With DFT-PBEsol, we obtain for a (001) slab of KSbSe2 [P2/c] (t_film = 12.5 Å) an ionization potential of 4.97 eV.

Calculations on a (10-10) slab of Al3ScO6 [P-3m1] (t_film = 10.9 Å) with DFT-PBE yield an ionization potential of 6.20 eV.

Calculations on a sheet of Mo3Te4Se2 with PBE0@PBE yield an ionization potential of 5.43 eV.

With DFT-PBEsol, we obtain for a (100) slab of monoclinic GaInO3 [C2/m] (t_film = 6.4 Å) an ionization potential of 6.82 eV.

With HSE06@PBE, we obtain for a (100) slab of rutile GeO2 [P4_2/mnm] (t_film = 6.6 Å) an ionization potential of 9.80 eV.

With HSE06@PBE, we obtain for a sheet of BiSbSeTe2 [C2/m] (2 layers) an ionization potential of 4.99 eV.

Calculations on a sheet of ordered MgI1.25Br0.75 [Cm] (1 ML) with PBE+D3(BJ) yield an ionization potential of 6.39 eV.

With DFT (r2SCAN), we obtain for a (110) slab of zircon-type VLaO4 (t_film = 5.3 Å) an ionization potential of 7.41 eV.

With PBE0@PBE, we obtain for a (0001) slab of corundum-type In2S3 (t_film = 11.7 Å) an ionization potential of 7.77 eV.

Calculations on a (11-20) slab of InScYN3 [P3m1] (t_film = 5.0 Å) with revPBE yield an ionization potential of 3.10 eV.

Calculations on a (11-20) slab of AlBAs2 [R3m] (t_film = 12.8 Å) with LAK yield an ionization potential of 4.95 eV.

With DFT-PBE, we obtain for a (11-20) slab of ordered Ga0.5Al0.5Sb [P3m1] (t_film = 6.6 Å) an ionization potential of 4.98 eV.

With DFT-PBE, we obtain for the (110) surface of zinc-blende GaAs [F-43m] (18.3 Å film) an ionization potential of 4.90 eV. In the lab, it shows an ionisation energy of 5.56 eV ((110) face).

Calculations on a (110) slab of SnS [Pnma] (t_film = 3.8 Å) with HSE06@PBE yield an ionization potential of 5.52 eV. When SnS (Pnma) is measured, the ionisation energy is 4.71 eV (single crystal, 300 K, XPS).

With hybrid DFT (HSE06), we obtain for a (100) slab of theta-Al2O3 (t_film = 5.8 Å) an ionization potential of 8.25 eV.

Calculations on a (100) slab of ordered GaP0.8As0.2 [Imm2] (t_film = 3.9 Å) with DFT-PBE yield an ionization potential of 5.52 eV.

Calculations on a (010) slab of BiAgS [Pnma] (t_film = 4.4 Å) with DFT-PBE yield an ionization potential of 5.05 eV.

With DFT (r2SCAN), we obtain for a (110) slab of BiCdS2Br [C2/m] (t_film = 7.8 Å) an ionization potential of 6.48 eV.

With DFT (r2SCAN), we obtain for a (001) slab of β-Na3SbS4 (t_film = 7.1 Å) an ionization potential of 6.69 eV.

Calculations on a (010) slab of SnGe2SeTe2 [Cm] (t_film = 4.2 Å) with DFT-PBE yield an ionization potential of 4.65 eV.

With DFT-PBEsol, we obtain for a (010) slab of BiSeI [Pnma] (t_film = 4.2 Å) an ionization potential of 6.06 eV. Experiment gives BiSeI (Pnma) an ionisation energy of 6.3 eV (approximate, BiOI contamination on sample surface).

With r2SCAN+D3(BJ), we obtain for a sheet of PbO [Pmn2_1] (number of layers: 2) an ionization potential of 4.82 eV.

Calculations on a (0001) slab of A-type Sc2O3 (t_film = 11.1 Å) with DFT (LDA) yield an ionization potential of 7.44 eV.

Calculations on a sheet of GeBiSbSe4 [R3m] (1 ML) with DFT (LDA) (remark: doubtful) yield an ionization potential of 5.69 eV.

Calculations on the (0001) surface of beta-Ge3N4 [P63/m] (7.7 Å film) with DFT (r2SCAN) yield an ionization potential of 6.22 eV.

With DFT-PBE, we obtain for a (001) slab of NaCl-type RbBr (t_film = 13.6 Å) an ionization potential of 5.82 eV.

With DFT-PBEsol, we obtain for the (100) surface of ZrTiO4 [I-4m2] (3.9 Å film) an ionization potential of 7.24 eV.

With PBE0@PBE, we obtain for a (010) slab of YLaO3 [P2_1/m] (t_film = 7.5 Å) an ionization potential of 5.82 eV.

Calculations on a sheet of ZrHf2S6 [P-31m] (number of layers: 4) with HSE06@PBE yield an ionization potential of 6.85 eV.

With DFT-PBE, we obtain for a (11-20) slab of ordered Cd0.5Zn0.5Se0.5Te0.5 [R3m] (t_film = 12.7 Å) an ionization potential of 5.11 eV.

Calculations on a sheet of Mo2WS6 [Cm] (1 ML) with PBE+D3(BJ) yield an ionization potential of 5.82 eV.

Calculations on a sheet of In4Al2Te3Se3 with DFT-PBEsol (remark: doubtful) yield an ionization potential of 5.56 eV.